{"compound": "trigonal HfMoC", "space_group": "P3m1", "method": "r²SCAN", "remark": "doubtful", "phonon-limited resistivity at 300 K [μΩ cm]": 134.3}
{"compound": "cubic Al", "space_group": "Fm-3m", "system": "(110) biaxial strain, ε = +0.5%", "observed": "unstrained Al (fcc, Fm-3m): resistivity = 2.7 μΩ cm (bulk)", "method": "PBEsol", "remark": "doubtful: the k-mesh, or the interpolation on it, may be too coarse", "phonon-limited resistivity at 300 K [μΩ cm]": 2.4}
{"compound": "body-centered cubic Ta", "system": "+1.5% (001) biaxial strain, out-of-plane dimension fixed", "observed": "unstrained Ta (bcc, Im-3m): resistivity = 12.5 μΩ cm (293 K)", "method": "PBEsol", "phonon-limited resistivity at 300 K [μΩ cm]": 14.1}
{"compound": "hexagonal MoGe", "space_group": "P-6m2", "method": "r²SCAN", "phonon-limited resistivity at 300 K [μΩ cm]": 15.0}
{"compound": "Cu3Au-type ScPt3", "method": "r²SCAN", "phonon-limited resistivity at 300 K [μΩ cm]": 16.5}
{"compound": "B11 ZrAg", "system": "+2.4% axial strain in the [110] direction", "method": "PBEsol", "phonon-limited resistivity at 300 K [μΩ cm]": 15.9}
{"compound": "H-phase Ti2CS", "observed": "resistivity = 52 μΩ cm (MAX phase, 300 K, residual resistivity ratio 2.3)", "method": "PBEsol", "phonon-limited resistivity at 300 K [μΩ cm]": 14.8}
{"compound": "tetragonal ZrTaAl2", "space_group": "P4/mmm", "method": "r²SCAN", "phonon-limited resistivity at 300 K [μΩ cm]": 15.4}
{"compound": "WMoCAl", "space_group": "P3m1", "method": "PBEsol", "phonon-limited resistivity at 300 K [μΩ cm]": 31.8}
{"compound": "B2 TaMo", "method": "r²SCAN", "phonon-limited resistivity at 300 K [μΩ cm]": 4.7}
{"compound": "C15 CaPd2", "method": "PBEsol", "phonon-limited resistivity at 300 K [μΩ cm]": 19.0}
{"compound": "fluorite-type CoSi2", "system": "-3% axial strain along [001] at fixed cross-section", "observed": "unstrained CoSi2 (Fm-3m): resistivity = 15 μΩ cm (single crystal, 298 K, high residual resistivity from defects)", "method": "r²SCAN", "phonon-limited resistivity at 300 K [μΩ cm]": 8.2}
{"compound": "cubic ZnLa", "space_group": "Pm-3m", "system": "same cell size and shape as MgLa", "method": "PBEsol", "phonon-limited resistivity at 300 K [μΩ cm]": 64.7}
{"compound": "1T-LiTiS2", "space_group": "P-3m1", "system": "+0.8% biaxial strain in the (11-20) plane", "method": "PBEsol", "phonon-limited resistivity at 300 K [μΩ cm]": 81.1}
{"compound": "rutile-type RuO2", "observed": "resistivity = 35 μΩ cm", "method": "PBEsol", "phonon-limited resistivity at 300 K [μΩ cm]": 39.6}
{"compound": "TaWN", "space_group": "P3m1", "method": "PBEsol", "phonon-limited resistivity at 300 K [μΩ cm]": 35.4}
{"compound": "NiAs-type NiTe", "space_group": "P63/mmc", "method": "PBEsol", "phonon-limited resistivity at 300 K [μΩ cm]": 16.2}
{"compound": "δ-WC", "system": "-2.4% axial strain in the [0001] direction", "observed": "unstrained WC (P-6m2): resistivity = 19 μΩ cm", "method": "PBEsol", "phonon-limited resistivity at 300 K [μΩ cm]": 9.8}
{"compound": "L10 NiCu", "method": "r²SCAN", "phonon-limited resistivity at 300 K [μΩ cm]": 4.0}
{"compound": "cubic LaB6", "space_group": "Pm-3m", "system": "+3% axial strain in the [001] direction", "observed": "unstrained LaB6 (CaB6 type, Pm-3m): resistivity = 15 μΩ cm", "method": "r²SCAN", "phonon-limited resistivity at 300 K [μΩ cm]": 8.5}
{"compound": "ZrN", "space_group": "Fm-3m", "system": "on the lattice of TiN", "observed": "unstrained ZrN (cubic (A1), Fm-3m): resistivity = 13.6 μΩ cm", "method": "PBEsol", "phonon-limited resistivity at 300 K [μΩ cm]": 4.8}
{"compound": "hexagonal TiB2", "system": "P = 3 GPa", "observed": "TiB2 (P6/mmm) at ambient pressure: resistivity = 7.4 μΩ cm (polycrystal, 99% dense, 298 K, four-point ac impedance)", "method": "PBEsol", "phonon-limited resistivity at 300 K [μΩ cm]": 6.2}
{"compound": "TaBe2", "space_group": "Fd-3m", "method": "r²SCAN", "phonon-limited resistivity at 300 K [μΩ cm]": 29.4}
{"compound": "α-Mg", "system": "(0001) biaxial strain, ε = -1.5%", "observed": "unstrained Mg (P63/mmc): resistivity = 4.45 μΩ cm (99% purity)", "method": "PBEsol", "phonon-limited resistivity at 300 K [μΩ cm]": 3.7}
{"compound": "blue gold (AuIn2)", "system": "P = 4 GPa", "observed": "AuIn2 (Fm-3m) at ambient pressure: resistivity = 6.3 μΩ cm (273 K)", "method": "PBEsol", "phonon-limited resistivity at 300 K [μΩ cm]": 6.3}
{"compound": "fcc Li", "observed": "Li (Im-3m): resistivity = 8.5 μΩ cm (273 K, ideal part, residual resistivity excluded)", "method": "r²SCAN", "phonon-limited resistivity at 300 K [μΩ cm]": 8.8}
{"compound": "CsCl-type PdCa", "space_group": "Pm-3m", "method": "PBEsol", "remark": "doubtful", "phonon-limited resistivity at 300 K [μΩ cm]": 7.4}
{"compound": "AlB2-type YB2", "space_group": "P6/mmm", "system": "+1% uniaxial strain along [11-20]", "observed": "unstrained YB2 (P6/mmm): resistivity = 39 μΩ cm (298 K)", "method": "PBEsol", "phonon-limited resistivity at 300 K [μΩ cm]": 13.2}
{"compound": "face-centered cubic Ir", "system": "+6.75% [001]/[110] shear strain", "observed": "unstrained Ir (Fm-3m): resistivity = 5.3 μΩ cm (293 K)", "method": "PBEsol", "phonon-limited resistivity at 300 K [μΩ cm]": 5.1}
{"compound": "SiTaC2", "space_group": "R-3m", "method": "PBEsol", "phonon-limited resistivity at 300 K [μΩ cm]": 16.8}
{"compound": "B19 MoPt", "method": "PBEsol", "phonon-limited resistivity at 300 K [μΩ cm]": 21.1}
{"compound": "hexagonal ordered MoAs0.5P0.5", "space_group": "P-6m2", "system": "same cell size and shape as Ta2AsP", "method": "PBEsol", "phonon-limited resistivity at 300 K [μΩ cm]": 18.0}